Simulation summary

Q: What does HSE06 give for a thin (110)-oriented layer of YSc2Cu (around 8 Å in thickness, indices relative to the ordered structure's axes)?
A: The calculated band-gap energy is 0.00 eV.

Task: estimate the HISS result for RbNa2Bi in Pmmn.
Answer: calculated band-gap energy 0.48 eV

Task: estimate the r²SCAN+rVV10+SOC result for the (101) surface plane of Pd2AgCu3 in P4/mmm, tetragonal (slab thickness = 11.4 Å).
Answer: calculated band-gap energy 0.00 eV

Task: estimate the r²SCAN result for Ba2Ir2SO3 in Pm, monoclinic.
Answer: calculated band-gap energy 0.00 eV

Q: What does r²SCAN give for strontium oxide in P6_3/mmc, hexagonal?
A: The calculated band-gap energy is 3.03 eV.
When SrO (phase not stated) is measured, the band gap is 5.7 eV (indirect, approximate).

Task: estimate the SCAN result for beta-cristobalite-type germanium dioxide in I-42d, tetragonal.
Answer: calculated band-gap energy 4.42 eV
In experiments on GeO2 (rutile, P42/mnm), the band gap is 4.68 eV (10 K, optical absorption).

Task: estimate the optB88-vdW result for In3GaSe4 in Pm-3m.
Answer: calculated band-gap energy 0.00 eV

Q: What does HSE06 give for MgLa2PtO6 in P2_1/c, monoclinic?
A: The calculated band-gap energy is 3.97 eV.